compound; symmetry; theory; result; measured
CsErZnTe3; No. 63; r2SCAN+rVV10; average electron effective mass 0.50 m0; -
ScSbSe; P4/nmm; r2SCAN meta-GGA; Fermi-level density of states 0.40 per eV per atom; -
Sc2Ti4Ni3N3; C2/c; r2SCAN meta-GGA; Fermi-level density of states 0.60 per eV per atom; -
Li2Sn5Cl12; No. 12; r2SCAN+rVV10; formation energy per atom -1.36 eV atom⁻¹; -
CrMn2InN; P4/mmm; r2SCAN meta-GGA; cell volume per atom 13.5 Å^3/atom; -
SrCu4Au3O12; No. 204; HSE06 hybrid DFT; calculated bandgap energy 0.00 eV; -
Sc2ZrTe4; No. 12; r2SCAN+rVV10; "scandium 3d density of states at the Fermi energy per eV per scandium atom 0.34; zirconium 4d density of states at the Fermi energy per eV per zirconium atom 0.67; tellurium 5s density of states at the Fermi energy per eV per tellurium atom 0.001; tellurium 5p density of states at the Fermi energy per eV per tellurium atom 0.046"; -
Ca2RhO4; No. 142; r2SCAN meta-GGA; "mean net atomic charge of Ca from Bader analysis 1.59 e; mean net atomic charge of Rh from Bader analysis 1.61 e; mean net atomic charge of O from Bader analysis -1.20 e"; -
BaTi2(P2O7)2; No. 15; r2SCAN+U; "mean Ba Bader volume 24.6 Å³; mean Ti Bader volume 8.3 Å³; mean P Bader volume 2.8 Å³; mean O Bader volume 15.8 Å³"; -
C9H10BrNO; No. 9; r2SCAN+rVV10; cell volume per atom 10.2 Å^3/atom; volume = 10.74 Å³/atom (173 K, diffraction)
CoTaO4; No. 13; r2SCAN+U; "shear elastic modulus 105 GPa; Young's modulus of elasticity 275 GPa; transverse contraction ratio 0.31; density 8.37 g cm⁻³; B 230 GPa; universal anisotropy index A^U 0.51"; -
GaPaS4; No. 141; r2SCAN meta-GGA; formation energy per atom -1.30 eV atom⁻¹; -